Within DFT-PBEsol, Sn₃TiS₄Te₃Se in Cm is found to have a volume of 26.2 Å³/atom. ZnCdGeO₄ in Pmma was studied in MACE-MPA-0+D3(BJ) (machine-learned potential), where its volume equals 12.0 Å³/atom. Cd₃S₂Se in C2/m was studied in PET-MAD-S 1.6 (machine-learned potential), where its volume equals 21.1 Å³/atom. HfC in Immm was studied in MACE-MPA-0 (machine-learned potential), where its volume equals 12.6 Å³/atom. Within DFT-PBE, WGeSi in Cmcm is found to have a volume of 14.6 Å³/atom. Within DFT-PBEsol, NiPdCo in I4mm is found to have a volume of 11.9 Å³/atom. SnGe₄STe₄ in Cm was studied in DFT-PBE, where its volume equals 27.6 Å³/atom. BiInIr in F4̄3m was studied in PET-OMAD-S (machine-learned potential), where its volume equals 22.7 Å³/atom. Within DFT-PBE, Al₄PAs₂Sb in P3m1 is found to have a volume of 24.4 Å³/atom. Within SevenNet-l3i5 (machine-learned potential), cubic SnSrO₃ in Pm3̄m is found to have a volume of 13.9 Å³/atom. As measured, SnSrO3 (Pnma) has a volume of 13.13 Å³/atom (diffraction). Within DFT-r2SCAN, MoW₂C₃ in Cm is found to have a volume of 10.4 Å³/atom. Sn₄Sr₃BaO₁₂ in P4̄2m was studied in MACE-MPA-0 (machine-learned potential), where its volume equals 14.0 Å³/atom. Si₃C in P4̄m2 was studied in GFN1-xTB (tight binding), where its volume equals 16.0 Å³/atom. Ga₃InO₆ in R3 was studied in DFT-PBEsol, where its volume equals 10.4 Å³/atom. Within PET-MAD-S 1.6+D3(BJ) (machine-learned potential), CsRbSnF6 in P3m1 is found to have a volume of 17.7 Å³/atom. BiSbSeTe₂ in C2/m was studied in PET-OMAD-S+D3(BJ) (machine-learned potential), where its volume equals 28.9 Å³/atom. Within PET-OMAD-S (machine-learned potential), V₂NbSi₆ in C222 is found to have a volume of 13.1 Å³/atom. Within DFT-PBEsol, NbTaNa₂O₆ in R3m is found to have a volume of 12.3 Å³/atom. TiZrO₄ in I4₁/a was studied in DFT-PBE, where its volume equals 11.0 Å³/atom. Within PET-OMAD-S (machine-learned potential), SiGe in Pmma is found to have a volume of 21.2 Å³/atom. Within DFT-PBE, PdFe in R3̄m is found to have a volume of 13.9 Å³/atom. LiCuS in P42/mmc was studied in PET-OMAD-S (machine-learned potential), where its volume equals 13.9 Å³/atom. Within SevenNet-0 (machine-learned potential), chalcopyrite SnBeP₂ is found to have a volume of 20.1 Å³/atom. NbHf₃N₄ in Pm3̄m was studied in DFT-PBEsol, where its volume equals 11.2 Å³/atom. Within DFT (LDA), InSb-I is found to have a volume of 33.7 Å³/atom. When it is measured, the volume is 34.12 Å³/atom (diffraction). Within MACE-MPA-0 (machine-learned potential), cubic RbCdCl3 in Pm-3m is found to have a volume of 29.7 Å³/atom. In the lab, RbCdCl3 (Pnma) shows a volume of 26.90 Å³/atom (diffraction). Within MACE-MPA-0 (machine-learned potential), LiNbO3-type TaLiO₃ is found to have a volume of 10.9 Å³/atom. Experimentally, it has a volume of 10.57 Å³/atom (293 K, diffraction). Ti₆BSi₂ in P6̄2m was studied in DFT-PBEsol, where its volume equals 14.3 Å³/atom. Experimentally, it has a volume of 14.86 Å³/atom (diffraction). Bi₆Pd₄PtRu in R3̄ was studied in DFT-PBEsol, where its volume equals 21.9 Å³/atom. Within MACE-MPA-0 (machine-learned potential), TaSiC₂ in P6₃mc is found to have a volume of 12.5 Å³/atom. InAlSc₄N₆ in Cmmm was studied in PET-OMAD-S (machine-learned potential), where its volume equals 11.0 Å³/atom. Within Vashishta (force field), orthorhombic tridymite (SiO₂) in C222₁ is found to have a volume of 14.4 Å³/atom. When it is measured, the volume is 15.08 Å³/atom (diffraction).